Simulation summary

1. ZrTiTa2Ge2 (space group I4mm): HSE06 average volume per atom 17.8 Å^3/atom
2. Ti$_{2}$C (space group R$\bar{3}$m): PBEsol average volume per atom 12.8 Å^3/atom
3. monoclinic NiP$_{2}$ (space group C2/c), -1.5% isotropic strain within the (010) plane: PET-OMat-S (machine-learned potential) average volume per atom 14.6 Å^3/atom [observed: unstrained NiP2 (C2/c): volume = 14.59 Å³/atom (diffraction)]
4. BiSbTe$_{3}$ (space group C2/m): rVV10 average volume per atom 35.9 Å^3/atom
5. Mg$_{2}$Cd$_{3}$SSe$_{4}$ (space group R3m), -0.75% isotropic strain within the (0001) plane: PET-MAD-S 1.6 (machine-learned potential) average volume per atom 26.8 Å^3/atom
6. Tl$_{4}$O$_{4}$ClFI$_{2}$ (space group Fmm2): r2SCAN+D3(BJ) average volume per atom 22.7 Å^3/atom
7. MgMoO$_{4}$ (space group I4$_{1}$/a): r2SCAN average volume per atom 10.9 Å^3/atom [observed: MgMoO4 (C2/m): volume = 13.23 Å³/atom (293 K, diffraction)]
8. V$_{2}$Se (space group P4/nmm): vdW-DF3-opt1 average volume per atom 15.5 Å^3/atom